DFT results

1. Ba2CuO6W [I4/mmm], N substitutional on O (5-fold site), 1 in 24: DFT-r2SCAN total spin magnetic moment of the cell 4.994 μB, largest atomic spin magnetic moment 0.797 μB
2. NbPd2 [Immm], (010) face, 5.9 Å film: DFT-HSE06 (remark: doubtful: it includes the strain energy of another functional's geometry) surface energy per unit area 2.47 J/m²
3. NiAs-type PdTe, S substitutional on Te, 1 in 16: DFT-PBEsol DOS within ~0.4 eV of EF 0.523 states/eV per atom
4. Nb5TiC6 [C2/m], neutral C vacancy (site 2 of 2), 36-atom cell, from the pure elements: DFT-HSE06 (remark: doubtful: it includes the strain energy of another functional's geometry) formation energy 0.16 eV
5. AsAuC2Ti4 [P-6m2], Cu substitutional on Au, 1 in 4: rMS-RPBEl (remark: doubtful: it includes the strain energy of another functional's geometry) energy of substitution 1.04 eV
6. FeTa [Pm-3m], vanadium substitutional on Ta, 1 in 16: PBEsol+DMFT largest lasting magnetic moment of any d shell in the paramagnetic regime 0.895 μB, maximum equal-time d-shell moment 1.952 μB
7. Ge2PtSe2Te2 [C2/m], 2D sheet, 1 layer: r2SCAN+D3(BJ) ionization potential 5.70 eV
8. CaNb3O8 [Cm], neutral Nb vacancy (site 2 of 3), 36-atom cell: DFT-PBEsol average outward movement of the atoms coordinating the defect site 0.262 Å, largest displacement of a host atom 0.824 Å
9. CN3Nb3Ti [R3m], (11-20) face, 7.7 Å film: SevenNet-0 (machine-learned potential) surface energy per unit area 1.84 J/m²
10. Al2BiLaO6 [R3], Ti substitutional on Bi, 1 in 4: DFT-HSE06 calculated HOMO-LUMO gap 2.938 eV, total spin magnetic moment of the cell 1 μB, largest atomic spin magnetic moment 0.903 μB
11. La4Cu3S4O4 [Fmm2], neutral Cu vacancy (site 2 of 2), 30-atom cell, from the pure elements: SOGGA (remark: doubtful: it includes the strain energy of another functional's geometry) formation energy 1.18 eV
12. BaBi2F12 [P-1], 2D sheet, 2 layers: HSE06+D3(BJ) calculated band gap Eg 4.99 eV
13. Ag2Al2PtRhTi2 [P-4m2]: HISS+SOC calculated band gap Eg 0.00 eV
14. beta-MgMoO4 [C2/m], Ga substitutional on Mg (site 2 of 2), 25% Ga: DFT-r2SCAN calculated largest eigenvalue gap in the neighborhood of the Fermi level 3.505 eV, calculated HOMO-LUMO gap 0.000 eV [experiment: undoped MgMoO4 (C2/m): band gap 4.97 eV (single crystal, optical absorption edge)]
15. Co4GeMn8Si3 [P-43m]: DFT-r2SCAN (remark: doubtful) DOS within ~0.4 eV of EF 0.487 states/eV per atom, spin polarisation near the Fermi level 85.00 %, largest atomic spin magnetic moment 3.296 μB
16. InBi2Te4 [R-3m], sheet, 1 layer: vdW-DF-cx work function φ 4.75 eV